DFT results

Task: estimate the DFT (r2SCAN) result for Nb$_6$O in P4$_2$/mnm, No. 136.
Answer: elastic shear modulus 59 GPa and Young's modulus 162 GPa

Task: estimate the DFT (r2SCAN) result for CrB$_2$ in R$\bar{3}$m, No. 166.
Answer: atomic volume 8.4 Å³/atom
In the lab, CrB2 (P6/mmm) shows a volume of 7.82 Å³/atom (diffraction).

Q: What does DFT (r2SCAN) give for the (001) surface of Li7Ta11N16 in P2/m?
A: The r²SCAN adsorption energy of H is -0.37 eV.

Q: What does DFT (LDA) give for Pd3Pt3SiBi2 in P-62m?
A: The atomic volume is 17.0 Å³/atom.